* GeTiO<sub>4</sub> [#51], constrained to the HfTiO<sub>4</sub> lattice: HLE17 calculated band gap 1.85 eV
* Ta8Al [I4/mmm], +1% biaxial strain in the (001) plane, other dimensions held: r²SCAN+SOC density of states within about 0.2 eV of the Fermi level 1.010 states/eV per atom, energy relative to the unstrained cell 4.701 meV/atom, mean in-plane stress, positive in tension 3.957 GPa
* Sn5GeSi3C [Cm], at 1 GPa: SG4 density of states within about 0.2 eV of the Fermi level 0.069 states/eV per atom
* Hg<sub>8</sub>S<sub>6</sub>TeSe [#6]: HSE06 (remark: doubtful: the gap is so narrow that the bands may be inverted) electron effective mass 0.03 m_e
* Ta<sub>2</sub>Zr<sub>3</sub>VN<sub>6</sub> [#187]: optPBE-vdW formation energy -1.43 eV/atom
* Y<sub>2</sub>Si<sub>3</sub> [#43]: PET-OMAD-S (machine-learned potential) bulk modulus 90 GPa
* HfSnO<sub>4</sub> [#65]: HSE06 (remark: doubtful: it includes the strain energy of another functional's geometry) formation energy -2.64 eV/atom
* Ca<sub>2</sub>CuO<sub>3</sub> [#71]: HSEsol volume 12.1 Å³/atom [lab value: volume 12.56 Å³/atom (diffraction)]
* CaRuRhAs<sub>2</sub> [#119]: PET-MAD-S 1.6 (machine-learned potential) lowest optical phonon at the zone centre (negative if imaginary) 128.5 cm⁻¹
* SiO<sub>2</sub> [#20], +4.5% strain along [001], no Poisson relaxation: r2SCAN (remark: doubtful: the cell's symmetry or starting geometry may have kept it from a lower structure) energy relative to the unstrained cell 5.171 meV/atom, uniaxial stress, positive in tension 1.964 GPa
* CsRbPdCl<sub>4</sub> [#47]: SevenNet-l3i5 (machine-learned potential) volume 36.9 Å³/atom
* Ga<sub>9</sub>NAs<sub>8</sub> [#157]: GFN1-xTB (tight binding) volume 22.6 Å³/atom
* Mg<sub>2</sub>Hg<sub>2</sub>S<sub>3</sub>Se [#160], -2% biaxial strain parallel to (11-20): MACE-MPA-0 (machine-learned potential) (remark: without LO-TO splitting) highest zone-center phonon 342 cm-1
* MgCdZn<sub>2</sub>O<sub>4</sub> [#156]: PBEsol elastic Debye temperature 347.4 K
* CGe<sub>2</sub>Si<sub>5</sub> [#25]: r2SCAN density of states within about 0.2 eV of the Fermi level 0.034 states/eV per atom
* AlTe [#225]: LDA+SOC calculated band gap 0.00 eV
* Ti4GeC2S [P-6m2]: r2SCAN resistivity at 300 K 34.6 μΩ cm
* L12 VRh<sub>3</sub>, under uniaxial strain of +0.75% in the [111] direction: HSE12 density of states within about 0.2 eV of the Fermi level 0.340 states/eV per atom, mean Fermi velocity 6.972 10⁵ m/s, energy relative to the unstrained cell 1.252 meV/atom, uniaxial stress, positive in tension 4.056 GPa
* MoBiAs [#36]: HSE06 volume 20.3 Å³/atom
* MnSnS<sub>4</sub> [#10], [010], [001] shear strain component = +1.5%: rVV10 magnetic moment 0.47 μB/atom
* Al<sub>2</sub>NP [#26], -2% biaxial strain parallel to (010): r2SCAN lattice constant a 3.398 Å, lattice constant b 6.132 Å, lattice constant c 5.505 Å, density 2.865 g/cm³, mean distance to the nearest neighbour 2.008 Å, shortest distance from Al to its first shell of neighbours 1.896 Å
* SrCa<sub>2</sub>Zn<sub>2</sub>Ga<sub>2</sub> [#166]: PBEsol resistivity at 300 K 44.6 μΩ cm
* IrCu [R-3m]: MACE-MPA-0 (machine-learned potential) bulk modulus 248 GPa
* ScNbO<sub>4</sub> [#14]: RS-DDH calculated smallest direct gap 3.766 eV [lab value: ScNbO4 (P2/c): optical gap 4.8 eV (from a fit with excitons, not a Tauc plot, at room temperature, by diffuse reflectance, on a powder)]